Simulation summary

Zr2PdSi2 in Immm by PET-OMat-S (machine-learned potential) -> volume per atom 17.2 Å^3/atom
δ-gallium oxide, pressure: 1.5 GPa by PET-OMat-S (machine-learned potential) -> volume per atom 10.3 Å^3/atom; vs lab value: Ga2O3 (C2/m) at ambient pressure: volume = 10.44 Å³/atom (273 K, diffraction)
hexagonal Pd2Ge in P-62m, +3% biaxial strain in the (0001) plane by HISS -> volume per atom 14.9 Å^3/atom
Sr2Ag2SeTeF2 in No. 99 by r2SCAN -> volume per atom 21.4 Å^3/atom
YMoN3 in No. 11 by PBEsol -> volume per atom 15.1 Å^3/atom
B2NAs in No. 115 by r2SCAN+rVV10 -> volume per atom 9.5 Å^3/atom
Mg2GeSe4 in No. 227, pressure: 3 GPa by r2SCAN -> volume per atom 22.1 Å^3/atom
LuZr3 in No. 187 by r2SCAN -> volume per atom 24.6 Å^3/atom
MoCuAl in No. 107 by PBEsol -> volume per atom 13.7 Å^3/atom
ordered Sn0.5Ge0.5 in No. 166, pressure: 2 GPa by LDA -> volume per atom 27.6 Å^3/atom
W3MoS7O in No. 6 by PET-OMAD-S+D3(BJ) (machine-learned potential) -> volume per atom 15.9 Å^3/atom
Ca2FeCo3Si4 in No. 21 by HSE06 -> volume per atom 14.8 Å^3/atom
TaPt in Cmcm by PET-OMat-S (machine-learned potential) -> volume per atom 16.8 Å^3/atom
TiNb2Mo3 in No. 38 by HSE12s -> volume per atom 16.2 Å^3/atom
Rb2MgI3Cl in Immm by r2SCAN+D3(BJ)-ATM -> volume per atom 38.1 Å^3/atom
Ba2IrZnN in No. 123 by N12 -> volume per atom 24.8 Å^3/atom